crystal; symmetry; case; theory; remark; result; lab value
trigonal InGa₃Al₂Sb₆; P3m1, #156; neutral aluminum vacancy (VAl) (site 1 of 2), 36-atom supercell, elemental reference states; PBE; doubtful: it includes the strain energy of another functional's geometry; energy of formation 1.8 eV; -
tetragonal silver indium telluride; I4̄2d, #122; -; PET-OMat-S (machine-learned potential); -; mean atomic volume 35 Å³ per atom; volume = 33.02 Å³/atom (diffraction)
trigonal ordered In₀.₂₅Ga₀.₇₅N; P3m1, #156; tin-on-gallium substitution (SnGa) (site 3 of 3), on 1 of 12 sublattice sites; LDA; doubtful: it includes the strain energy of another functional's geometry; substitution energy 2.1 eV; -
monoclinic Co₂PtPdNi₈; Pm, #6; -; PBE; -; "calculated density 10.46 g/cc; average nearest-neighbor distance 2.459 Å; lattice parameter along the a axis 5.117 Å; length of lattice vector b 3.589 Å; c-axis length 8.072 Å; lattice angle β of the conventional cell 107.9 degrees"; -